First-principles data

[PBEsol] orthorhombic Zr6C2O (Pnnm): volume = 16.2 Å³/atom
[r2SCAN] Ba2VSe4 (P21/m): volume = 31.0 Å³/atom
[HSE06] orthorhombic EuZnIn (Imm2): volume = 26.4 Å³/atom
[r2SCAN] rhombohedral BaSrSbI (R3m): volume = 43.3 Å³/atom
[r2SCAN] orthorhombic Co3Ni2Ag3 (Cmmm): volume = 13.4 Å³/atom
[PBEsol] hexagonal TaWSi (P-62m): volume = 15.2 Å³/atom
[LDA] tetragonal Ni2MnFe (P4/mmm): volume = 10.2 Å³/atom
[SevenNet-l3i5 (machine-learned potential)] monoclinic Sc4FeBi (C2/c): volume = 22.2 Å³/atom
[r2SCAN] tetragonal Y4AsTe3 (I4/mmm): volume = 28.3 Å³/atom
[PET-OMat-S (machine-learned potential)] MgAs3P (Pc): volume = 23.0 Å³/atom
[r2SCAN] tetragonal ZnIn2S4 (P-42m): volume = 24.0 Å³/atom [observed: ZnIn2S4 (R3m): volume 22.65 Å³/atom (diffraction)]
[HSE06] monoclinic KYSiSe2S2 (P21): volume = 26.8 Å³/atom
[r2SCAN] SnSi2Ge3 (C2221): volume = 23.5 Å³/atom
[r²SCAN+D3(BJ)-ATM] tetragonal BaIr2Sn2 (P4/nmm): volume = 23.0 Å³/atom
[SevenNet-l3i5 (machine-learned potential)] monoclinic Sr4SnPbS6 (C2): volume = 27.5 Å³/atom
[r2SCAN] orthorhombic NaSi5Ge (Cmc21): volume = 19.5 Å³/atom
[PET-MAD-S 1.6 (machine-learned potential)] monoclinic PdAu4In (C2/m): volume = 17.7 Å³/atom
[r2SCAN] MnBe5Te6 (Cm): volume = 24.1 Å³/atom
[SevenNet-l3i5 (machine-learned potential)] monoclinic Sc2CrCo3 (C2/m): volume = 13.8 Å³/atom
[PBEsol] orthorhombic Zr3As2 (Pnma): volume = 19.6 Å³/atom
[BEEF-vdW] tetragonal Mn2VGeN (I4/mcm) (remark: doubtful): volume = 11.5 Å³/atom
[r2SCAN] monoclinic HfZr2Cr2N5 (C2/m): volume = 11.0 Å³/atom
[PBEsol] Ta2NbP (Cmcm): volume = 16.1 Å³/atom
[PBEsol] hexagonal Mg3Y3PtAgAl (P-6): volume = 22.3 Å³/atom
[PBEsol] rhombohedral Sc2InS (R-3m): volume = 20.2 Å³/atom
[r2SCAN] tetragonal Ti2RuSi2 (P4/mbm): volume = 14.5 Å³/atom
[HSE06] monoclinic CaP4 (P21/c): volume = 23.2 Å³/atom
[r2SCAN] orthorhombic InCu3O2 (Cmce): volume = 15.9 Å³/atom
[r²SCAN+D3(BJ)] Hf2ZrSn2S10 (Cm): volume = 22.9 Å³/atom
[r2SCAN] hexagonal ordered Sc2In0.5Ga0.5N (P-6m2): volume = 16.4 Å³/atom
[HSE06] monoclinic ordered Al2Te1.5S1.5 (Cm): volume = 28.1 Å³/atom
[SCAN+rVV10] Ga2SiGeO6 (P31m): volume = 11.9 Å³/atom